DFT results

At the r2SCAN+rVV10 level, cubic zinc telluride shows a volume per atom of 28.2 Å³ per atom. In experiments on it, the volume is 28.08 Å³/atom (diffraction).